Computed values

formula; space group; system; experimental value; method; result
h-boron nitride; P6_3/mmc; +1% biaxial strain in the (0001) plane; "unstrained BN (hexagonal, P63/mmc): density 2.255 g/cm³ (293 K); unstrained BN (hexagonal, graphite type, P63/mmc): a = 2.51, c = 6.69 Å (298 K)"; r²SCAN+rVV10; "length of lattice vector a 2.526 Å; lattice parameter c 6.545 Å; crystallographic density D_x 2.278 g/cm3; average nearest-neighbor distance 1.459 Å; shortest B nearest-neighbour distance 1.459 Å; first-shell B bond distance (max.) 1.459 Å"
LiLaAg2; P4/mmm; -; -; DFT (PBEsol); "length of lattice vector a 5.195 Å; lattice parameter c 3.308 Å; crystallographic density D_x 6.724 g/cm3; average nearest-neighbor distance 3.080 Å; shortest La nearest-neighbour distance 3.080 Å; first-shell La bond distance (max.) 3.674 Å"
Cd3Ga2O6; R3m; -; -; DFT (PBEsol); "length of lattice vector a 3.331 Å; lattice parameter c 45.44 Å; crystallographic density D_x 6.534 g/cm3; average nearest-neighbor distance 2.067 Å"
Ag2TaNbO6; R3; +1.5% biaxial strain in the (0001) plane; -; DFT (PBEsol); "length of lattice vector a 5.561 Å; lattice parameter c 13.60 Å; crystallographic density D_x 8.011 g/cm3; average nearest-neighbor distance 2.030 Å; shortest Nb nearest-neighbour distance 1.931 Å; first-shell Nb bond distance (max.) 2.072 Å"
VO; I4/mmm; at 2 GPa; VO (rock-salt, Fm-3m) at ambient pressure: density 5.6 g/cm³ (stoichiometric VO1.00 with many lattice vacancies, pycnometry); DFT (PBE); "length of lattice vector a 3.012 Å; lattice parameter c 4.245 Å; crystallographic density D_x 5.773 g/cm3; average nearest-neighbor distance 2.123 Å; shortest O nearest-neighbour distance 2.123 Å; first-shell O bond distance (max.) 2.130 Å"
YAl5N6; P3m1; -; -; DFT (PBE); "length of lattice vector a 3.222 Å; lattice parameter c 15.73 Å; crystallographic density D_x 3.614 g/cm3; average nearest-neighbor distance 1.933 Å; shortest Y nearest-neighbour distance 2.118 Å; first-shell Y bond distance (max.) 2.358 Å"
AuSbS2; P4mm; +2.4% uniaxial strain along [110]; -; PBE+D3(BJ); "length of lattice vector a 4.925 Å; lattice parameter c 3.580 Å; crystallographic density D_x 7.325 g/cm3; average nearest-neighbor distance 2.527 Å; shortest Sb nearest-neighbour distance 2.701 Å; first-shell Sb bond distance (max.) 2.701 Å"
baddeleyite-type TaNO; -; -0.8% biaxial strain in the (010) plane; TaNO (baddeleyite (monoclinic), P21/c): a = 4.967, b = 5.035, c = 5.183 Å (300 K, powder XRD, on the paper's own axes); DFT (LDA); "length of lattice vector a 4.890 Å; b-axis length 5.032 Å; lattice parameter c 5.109 Å; crystallographic density D_x 11.31 g/cm3; average nearest-neighbor distance 2.014 Å; shortest N nearest-neighbour distance 2.036 Å"
MoRe; Cmm2; -; -; DFT (PBE); "length of lattice vector a 3.136 Å; b-axis length 4.425 Å; lattice parameter c 13.32 Å; crystallographic density D_x 15.21 g/cm3; average nearest-neighbor distance 2.708 Å; shortest Mo nearest-neighbour distance 2.712 Å"
Fe3Ni2; P4/mmm; +1% biaxial strain in the (001) plane; -; DFT (PBEsol); "length of lattice vector a 2.466 Å; lattice parameter c 17.94 Å; crystallographic density D_x 8.670 g/cm3; average nearest-neighbor distance 2.466 Å; shortest Fe nearest-neighbour distance 2.466 Å; first-shell Fe bond distance (max.) 2.582 Å"
La2YLuO6; Pm; -; -; DFT (PBE); "length of lattice vector a 5.937 Å; b-axis length 3.775 Å; lattice parameter c 6.643 Å; crystallographic density D_x 7.112 g/cm3; average nearest-neighbor distance 2.268 Å; conventional-cell β 90.76 °"
ordered PtSb0.5As0.5; P-6m2; +2% biaxial strain in the (0001) plane; -; DFT (PBEsol); "length of lattice vector a 4.114 Å; lattice parameter c 5.364 Å; crystallographic density D_x 12.40 g/cm3; average nearest-neighbor distance 2.680 Å; shortest As nearest-neighbour distance 2.715 Å; first-shell As bond distance (max.) 2.715 Å"
HfMoO5; Pm; -1.5% uniaxial strain along [100]; -; DFT (PBE); "length of lattice vector a 3.905 Å; b-axis length 3.799 Å; lattice parameter c 6.609 Å; crystallographic density D_x 6.078 g/cm3; average nearest-neighbor distance 1.891 Å; shortest Mo nearest-neighbour distance 1.772 Å"
B27 titanium monosilicide; -; -; a = 6.55, b = 3.64, c = 4.99 Å (published cell of synthetic TiSi, on the paper's own axes), density 4.21 g/cm³ (X-ray); DFT (r2SCAN); "length of lattice vector a 6.511 Å; b-axis length 3.633 Å; lattice parameter c 4.991 Å; crystallographic density D_x 4.273 g/cm3; average nearest-neighbor distance 2.476 Å; shortest Si nearest-neighbour distance 2.390 Å"
NaLiNi2O3; P2_12_12_1; -; -; PBE+U; "length of lattice vector a 6.075 Å; b-axis length 6.115 Å; lattice parameter c 8.700 Å"
TiTaAlC; P-3m1; -1.5% biaxial strain in the (0001) plane; -; DFT (PBEsol); "length of lattice vector a 3.012 Å; lattice parameter c 13.88 Å; crystallographic density D_x 8.154 g/cm3; average nearest-neighbor distance 2.301 Å; shortest Ta nearest-neighbour distance 2.150 Å; first-shell Ta bond distance (max.) 2.150 Å"
2H-WSSe; -; at 1 GPa; -; r²SCAN+D3(BJ); "length of lattice vector a 3.223 Å; lattice parameter c 12.53 Å; crystallographic density D_x 8.685 g/cm3; average nearest-neighbor distance 2.446 Å; mean distance d_avg of the 6 nearest atoms from the W site 2.465 Å"
Sc2Ru3Ni3C2; P-4m2; -2% biaxial strain in the (001) plane; -; DFT (PBE); "length of lattice vector a 3.893 Å; lattice parameter c 8.127 Å; crystallographic density D_x 7.998 g/cm3; average nearest-neighbor distance 2.122 Å; shortest Ru nearest-neighbour distance 1.950 Å; first-shell Ru bond distance (max.) 2.136 Å"
FeZnSSe; Cm; +2.4% biaxial strain in the (001) plane; -; DFT (PBE); "length of lattice vector a 6.871 Å; b-axis length 4.020 Å; lattice parameter c 6.654 Å; crystallographic density D_x 4.446 g/cm3; average nearest-neighbor distance 2.380 Å; shortest S nearest-neighbour distance 2.342 Å"
Cu3FeSi4; R3; at 5 GPa; -; DFT (PBE); "length of lattice vector a 6.673 Å; lattice parameter c 7.515 Å; crystallographic density D_x 6.169 g/cm3; average nearest-neighbor distance 2.398 Å; shortest Fe nearest-neighbour distance 2.362 Å; first-shell Fe bond distance (max.) 2.821 Å"
Pb2SeCTe5; P3m1; at 2 GPa; -; rev-vdW-DF2; "length of lattice vector a 4.106 Å; lattice parameter c 16.91 Å; crystallographic density D_x 7.693 g/cm3; average nearest-neighbor distance 2.874 Å"
trisodium antimonate; P-43n; -2% biaxial strain in the (111) plane; -; DFT (r2SCAN); "length of lattice vector a 6.170 Å; crystallographic density D_x 3.607 g/cm3; average nearest-neighbor distance 2.048 Å; shortest Sb nearest-neighbour distance 1.891 Å; first-shell Sb bond distance (max.) 1.892 Å"
Y3AlO6; Cm; -2.4% biaxial strain in the (001) plane; -; DFT (PBEsol); "length of lattice vector a 12.88 Å; b-axis length 3.374 Å; lattice parameter c 6.167 Å; crystallographic density D_x 4.830 g/cm3; average nearest-neighbor distance 2.002 Å; shortest Y nearest-neighbour distance 2.117 Å"
CaGa2P2; P6_3/mmc; +2.4% biaxial strain in the (0001) plane; unstrained CaGa2P2 (hexagonal, P63/mmc): a = 3.824, c = 16.393 Å (single crystal, 200 K), density 3.853 g/cm³ (single crystal, 200 K, X-ray density); DFT (PBE); "length of lattice vector a 3.962 Å; lattice parameter c 16.33 Å; crystallographic density D_x 3.611 g/cm3; average nearest-neighbor distance 2.577 Å; shortest Ca nearest-neighbour distance 2.953 Å; first-shell Ca bond distance (max.) 2.953 Å"
NaLiSbNbS6; R3; +4.5% uniaxial strain along [0001]; -; DFT (PBE); "length of lattice vector a 6.354 Å; lattice parameter c 22.73 Å; crystallographic density D_x 2.739 g/cm3; average nearest-neighbor distance 2.498 Å; shortest S nearest-neighbour distance 2.361 Å; first-shell S bond distance (max.) 3.081 Å"
SmCr2Mn5C2; Cmmm; -; -; DFT (PBE); "length of lattice vector a 12.32 Å; b-axis length 13.25 Å; lattice parameter c 2.783 Å"
Ti2Sn2S7Se; P3m1; -; -; PBE+D3(BJ); "length of lattice vector a 3.541 Å; lattice parameter c 23.17 Å; crystallographic density D_x 4.202 g/cm3; average nearest-neighbor distance 2.506 Å; shortest Ti nearest-neighbour distance 2.419 Å; first-shell Ti bond distance (max.) 2.592 Å"
PrNi12C6; R-3m; -; -; DFT (PBE); "length of lattice vector a 9.365 Å; lattice parameter c 7.468 Å"
ordered PtSe1.25Te0.75; P3m1; +2% uniaxial strain along [1-100]; -; PBE+D3(BJ); "length of lattice vector a 3.939 Å; lattice parameter c 19.39 Å; crystallographic density D_x 10.06 g/cm3; average nearest-neighbor distance 2.594 Å; shortest Te nearest-neighbour distance 2.639 Å; first-shell Te bond distance (max.) 2.685 Å"
Sn2Sb2Se5; Cm; +2.4% biaxial strain in the (001) plane; -; DFT (PBEsol); "length of lattice vector a 13.31 Å; b-axis length 5.950 Å; lattice parameter c 9.335 Å; crystallographic density D_x 5.698 g/cm3; average nearest-neighbor distance 2.763 Å; shortest Se nearest-neighbour distance 2.702 Å"
β-tin(IV) nitride; -; -3% uniaxial strain along [0001]; unstrained Sn3N4 (γ, spinel, Fd-3m): density 7.42 g/cm³; DFT (PBE); "length of lattice vector a 9.009 Å; lattice parameter c 3.367 Å; crystallographic density D_x 5.783 g/cm3; average nearest-neighbor distance 2.039 Å; shortest N nearest-neighbour distance 2.037 Å; first-shell N bond distance (max.) 2.075 Å"
B2 YCu; -; at 1 GPa; YCu (Pm-3m) at ambient pressure: a = 3.477 Å (300 K); DFT (PBEsol); "length of lattice vector a 3.411 Å; crystallographic density D_x 6.381 g/cm3; average nearest-neighbor distance 2.954 Å; shortest Cu nearest-neighbour distance 2.954 Å; first-shell Cu bond distance (max.) 2.954 Å; volumetric strain -1.235 %"